Calculated properties

β-Si3N4, under 15 GPa pressure by r2SCAN (remark: without LO-TO splitting) => highest Γ-point phonon frequency 1135 cm-1 [observed: Si3N4 (P63/m) at ambient pressure: highest zone-centre phonon 1047 cm⁻¹ (Raman)]
Fe2 Ni3 Pd2 Ru1 in Pmm2, no. 25 by PBEsol => magnetization M 1.18 μ_B/atom